Calculations on Y2Pd3Pt3 (Pmmm) with r2SCAN meta-GGA yield a volume of 17.2 Å³/atom. With r2SCAN meta-GGA, we obtain for ScRuP (Pnma, orthorhombic) a volume of 15.0 Å³/atom. With r2SCAN meta-GGA, we obtain for SrAu<sub>2</sub>GaSn (I-4m2, tetragonal) a volume of 23.5 Å³/atom. Calculations on KSr<sub>2</sub>NpO<sub>5</sub> (Immm, orthorhombic) with r²SCAN+U yield a volume of 17.8 Å³/atom. Calculations on Rb2Mn2C12O12·2H2O (P21/c) with r²SCAN+rVV10 yield a volume of 11.1 Å³/atom. Calculations on Cs<sub>3</sub>Pb<sub>2</sub>I<sub>2</sub>Br<sub>5</sub> (I4/mmm, tetragonal) with r²SCAN+rVV10 yield a volume of 43.6 Å³/atom. With r2SCAN meta-GGA, we obtain for La<sub>2</sub>Pd<sub>4</sub>GaAl<sub>3</sub> (P-4m2, tetragonal) a volume of 19.7 Å³/atom. Calculations on Sr<sub>2</sub>CaPd<sub>6</sub>PtB<sub>2</sub> (R-3m, rhombohedral) with r2SCAN meta-GGA yield a volume of 17.2 Å³/atom. With r2SCAN meta-GGA, we obtain for RbKTl2Pb2 (P4mm) a volume of 37.8 Å³/atom. Calculations on Sc<sub>4</sub>BiSbTe<sub>2</sub> (P2/m, monoclinic) with r²SCAN+rVV10 yield a volume of 25.6 Å³/atom. Calculations on Cs<sub>2</sub>NaAsF<sub>6</sub> (Fm-3m, cubic) with r2SCAN meta-GGA yield a volume of 17.4 Å³/atom. With r2SCAN meta-GGA, we obtain for ScTiAs (P4/nmm) a volume of 17.8 Å³/atom. With r2SCAN meta-GGA, we obtain for Ag<sub>4</sub>Au<sub>3</sub>Ga<sub>2</sub> (C2/m, monoclinic) a volume of 17.0 Å³/atom. With r2SCAN meta-GGA, we obtain for Ni<sub>2</sub>Rh<sub>4</sub>IrPt<sub>2</sub> (C2/m, monoclinic) a volume of 13.6 Å³/atom. With r2SCAN meta-GGA, we obtain for Zr<sub>2</sub>Fe<sub>3</sub>Ga<sub>4</sub> (Fmmm, orthorhombic) a volume of 15.3 Å³/atom. With r2SCAN meta-GGA, we obtain for Pd<sub>5</sub>Cu<sub>2</sub>Zn<sub>2</sub> (Cm, monoclinic) a volume of 13.9 Å³/atom. Calculations on YZr<sub>2</sub>NiCu<sub>2</sub>Al<sub>3</sub> (Amm2, orthorhombic) with r2SCAN meta-GGA yield a volume of 17.0 Å³/atom. With r2SCAN meta-GGA, we obtain for SrPd<sub>5</sub>H<sub>8</sub> (P1, triclinic) a volume of 11.3 Å³/atom. With r2SCAN meta-GGA, we obtain for CaSc3Zr2N6 (C2/m) a volume of 12.0 Å³/atom. With r2SCAN meta-GGA, we obtain for Ce<sub>2</sub>W<sub>2</sub>N<sub>5</sub>H (Amm2, orthorhombic) a volume of 12.1 Å³/atom. Calculations on YCo<sub>3</sub>Si<sub>2</sub> (Imma, orthorhombic) with r2SCAN meta-GGA yield a volume of 13.3 Å³/atom. Calculations on LuRh3C (Pm-3m) with r2SCAN meta-GGA yield a volume of 14.0 Å³/atom. Calculations on Ba<sub>2</sub>CuFe<sub>2</sub>F<sub>14</sub> (C2/c, monoclinic) with r²SCAN+U yield a volume of 14.3 Å³/atom. With r2SCAN meta-GGA, we obtain for Sr<sub>3</sub>Al<sub>3</sub>Ge<sub>2</sub> (Cmcm, orthorhombic) a volume of 27.3 Å³/atom. Experimentally, Nd3Fe5O12 (Ia-3d) has a volume of 12.60 Å³/atom (293 K, diffraction). Calculations on NdIG (Nd<sub>3</sub>Fe<sub>5</sub>O<sub>12</sub>) with r²SCAN+U yield a volume of 12.6 Å³/atom. Calculations on BaV2As2 (I4/mmm) with r2SCAN meta-GGA yield a volume of 22.2 Å³/atom. Calculations on La<sub>2</sub>Pd<sub>9</sub>Ag (P4/mmm, tetragonal) with r2SCAN meta-GGA yield a volume of 17.6 Å³/atom. Calculations on Nb<sub>3</sub>VS<sub>8</sub> (R-3m, rhombohedral) with r²SCAN+rVV10 yield a volume of 19.8 Å³/atom. With r2SCAN meta-GGA, we obtain for Y<sub>10</sub>Sn<sub>4</sub>C<sub>3</sub> (I4/mmm, tetragonal) a volume of 24.5 Å³/atom. With r2SCAN meta-GGA, we obtain for Ni12Ga3Al (P4/mmm) a volume of 11.1 Å³/atom. Calculations on Sc3Rh2Zn (P4/mmm) with r2SCAN meta-GGA yield a volume of 17.2 Å³/atom. With r²SCAN+U, we obtain for Ba<sub>3</sub>Cu<sub>3</sub>Sc<sub>3</sub>InO<sub>12</sub> (I222, orthorhombic) a volume of 13.7 Å³/atom.